Computed values

formula & space group & case & functional & remark & result & expt. \\
\hline
Mo₃GeSi₅ & No. 8 & - & AM05 & - & volume per atom 13.4 A^3/atom & - \\
IrO₂ & No. 136 & biaxially strained by +1.5% in the (001) plane & GGA-PBE & - & DOS near E_F (about ±0.2 eV) 0.525 states/eV per atom; strain energy 6.399 meV/atom; average in-plane stress (tensile positive) 6.153 GPa & - \\
YScIn2N4 & Pmm2 & +1.6% uniaxial strain along [100] & optB88-vdW & - & volume per atom 13.3 A^3/atom & - \\
La₂CoSnO₆ & No. 225 & at p = 2.5 GPa & r²SCAN & - & net magnetization 0.30 Bohr magnetons per atom & - \\
CoAgAl₂ & No. 123 & spin polarisation off & GGA-PBE & doubtful: it includes the strain energy of another functional's geometry & total energy with respect to the ferromagnetically initialised solution 35.66 meV per Co atom & - \\
γ-TiCu & - & biaxially strained by -0.5% in the (100) plane & GGA-PBEsol & - & density of states at the Fermi level 0.612 states/eV per atom; average electron speed at the Fermi level 3.896 10⁵ m/s; strain energy 0.498 meV/atom; average in-plane stress (tensile positive) -0.863 GPa & - \\
2H-SiC & No. 186 & biaxially strained by -1.5% in the (0001) plane & PET-OMat-S (machine-learned potential) & - & strain energy 8.981 meV/atom; average in-plane stress (tensile positive) -9.394 GPa & - \\
Pb₂HfTiO₆ & No. 38 & - & GGA-PBEsol & - & formation energy -2.53 eV per atom & - \\
BiSbTe₃ & - & 2D sheet, +3% in-plane biaxial strain & GGA-PBE & - & strain energy 11.73 meV/atom; mean normal membrane stress (tension positive) 1.881 N/m & - \\
Mg3As2 & Pn-3m & +2.4% biaxial strain in the (001) plane & r²SCAN & - & volume per atom 24.2 A^3/atom & unstrained Mg3As2 (Pn-3m): volume 22.70 Å³/atom (diffraction) \\
SiGe & P-6m2 & - & GFN1-xTB (tight binding) & - & lowest optical phonon frequency at Γ (imaginary shown as negative) 62.50 cm^-1 & - \\
B2 NiAl & No. 221 & [111] axis strained uniaxially by +1% & LDA & without LO-TO splitting & maximum zone-center phonon frequency (no LO-TO splitting) 319 cm^-1 & - \\